compound; symmetry; method; bulk modulus [GPa]; experiment
GeRuO4; Cmmm; r2SCAN; 262; -
Cu13O7; P-1; r²SCAN+U; 101; -
Sn2SbTe; R-3m; r²SCAN+rVV10; 53; -
ZrOs2Si2; Pbca; r2SCAN; 228; -
intermetallic Co2Ni8Pt5; C2/m; r2SCAN; 208; -
TiTa2; P42/mnm; r2SCAN; 173; -
intermetallic Pt6PbSn; Fm-3m; r2SCAN; 207; -
Ba8Sn3Sb4O24; Cmmm; r2SCAN; 130; -
ReAu11Bi6Sb12Te6; P-3; r2SCAN; 73; -
dititanium trioxide (Ti2O3); C2/c; r²SCAN+U; 181; Ti2O3 (R-3c): bulk modulus = 206 GPa (powder, synchrotron X-ray diffraction in a diamond anvil cell)
InCrO3; Pnma; r²SCAN+U; 213; -
manganese iron germanide (Mn4FeGe3); P-31m; r2SCAN; 109; -
bismuth platinum gold telluride (Bi2Pt2AuTe4); P-3m1; r²SCAN+rVV10; 63; -
Cs2Ni3Ge5; R-3m; r²SCAN+rVV10; 30; -
barium scandium oxide (Ba2Sc2O5); Pbam; r2SCAN; 108; -
terbium yttrium telluride (Tb4Y6Te15); C2/m; r²SCAN+D4; 27; -